Simulation summary

- Ge6 Mn1 Ni4 [I-42m]: MACE-MPA-0 (machine-learned potential) mean atomic volume 15.4 Å^3/atom
- ScHfIr2 [Immm]: HSE12s mean atomic volume 16.9 Å^3/atom
- Ca1 Ga1 In1 La1 [F-43m]: MACE-MPA-0 (machine-learned potential) mean atomic volume 27.5 Å^3/atom
- Mo5 Ta1 W2 [I4/mmm]: DFT (r2SCAN) mean atomic volume 15.9 Å^3/atom
- Ca1 Cd1 O1 S1 [Pmm2]: hybrid DFT (HSE06) mean atomic volume 18.4 Å^3/atom
- Ge2 Mn3 Si1 Zr3 [P-62m]: MACE-MPA-0 (machine-learned potential) mean atomic volume 16.2 Å^3/atom
- Ag1 Ni5 Rh3 [Fmm2]: DFT (r2SCAN) mean atomic volume 12.6 Å^3/atom
- Cd2 Mg1 Se3 [P-3m1]: DFT (r2SCAN) mean atomic volume 22.2 Å^3/atom
- F2 O4 Pb2 Se1 [C2/c]: DFT (LDA) mean atomic volume 14.3 Å^3/atom
- Au1 Cu1 In4 [I422]: DFT (r2SCAN) mean atomic volume 20.9 Å^3/atom
- Sc4PtCu2Ga [R-3m]: PET-OMAD-S (machine-learned potential) mean atomic volume 17.1 Å^3/atom
- Au1 Zr3 [P4/mmm]: r²SCAN+SOC mean atomic volume 21.5 Å^3/atom [expt.: Au1 Zr3 (Pm-3n): volume = 20.64 Å³/atom (diffraction)]
- MgAgInSe2S [Cm]: DFT (r2SCAN) mean atomic volume 26.2 Å^3/atom
- As3 Cd2 Ge1 P1 Si1 [P1]: DFT (PBEsol) mean atomic volume 23.6 Å^3/atom
- Ti3Cu4Si4 [Immm]: PET-OMAD-S (machine-learned potential) mean atomic volume 13.4 Å^3/atom
- Ag4 In4 Se1 Te7 [P1]: MACE-MPA-0 (machine-learned potential) mean atomic volume 34.4 Å^3/atom
- Nb3 Ta2 [Fmmm]: DFT (r2SCAN) mean atomic volume 18.0 Å^3/atom
- Cs2 Pd1 Te2 [Pbam]: DFT (PBEsol) mean atomic volume 36.6 Å^3/atom
- Ag1 Cl3 Mg1 [R-3]: DFT (r2SCAN) mean atomic volume 22.3 Å^3/atom
- Au1 Ga3 Hf3 [C2/m]: PET-OMat-S (machine-learned potential) mean atomic volume 18.6 Å^3/atom
- Mn3 Re1 Si4 Sr4 [I-42m]: DFT (r2SCAN) mean atomic volume 25.5 Å^3/atom
- Fe4 Sn2 U1 [P4$_2$/mnm]: PET-OMat-S (machine-learned potential) mean atomic volume 16.8 Å^3/atom
- Ag5 Cu4 [P-3m1]: SevenNet-0 (machine-learned potential) mean atomic volume 15.6 Å^3/atom
- TiCo3Al2 [P4/mmm]: DFT (PBEsol) mean atomic volume 11.8 Å^3/atom